Calculations on the niobium phosphide NbP (#109) (pressure: 12 GPa) with DFT (PBEsol) (remark: without LO-TO splitting) yield a highest zone-center phonon of 416 cm⁻¹. Experimentally, NbP (I41md) at ambient pressure has a highest zone-centre phonon of 391 cm⁻¹ (single crystal, Raman at room temperature).